Calculated properties

Formula	Space group	Case	Theory	Result	observed
C$_{14}$H$_8$S$_2$	P2$_1$/c, no. 14	-	r²SCAN+D3(BJ)	average volume per atom 10.8 Å³/atom	volume 11.53 Å³/atom (293 K, diffraction)
Ta$_5$Cr$_4$Co	P4/mmm, no. 123	-	PET-OMat-S (machine-learned potential)	second-order elastic constant C$_{44}$ 52.49 GPa; isotropic Poisson ratio (VRH) 0.354; speed of sound (longitudinal, polycrystalline) 4.793 km/s; transverse sound velocity v$_t$ of the polycrystalline aggregate 2.281 km/s; Debye temperature derived from elastic moduli 311.5 K	-
C7H6FN3O4S2	P1	-	HSE06+D3	calculated electronic band gap 4.64 eV	-
Y$_5$O$_7$	C2/m, no. 12	uniaxial ε_[010] = +4.5%, ε$_⊥$ = 0	r²SCAN	average nearest-neighbor distance ⟨d$_{NN}$⟩ 2.292 Å; shortest Y nearest-neighbour distance 2.235 Å; maximum distance from Y to its first-shell neighbors 2.609 Å	-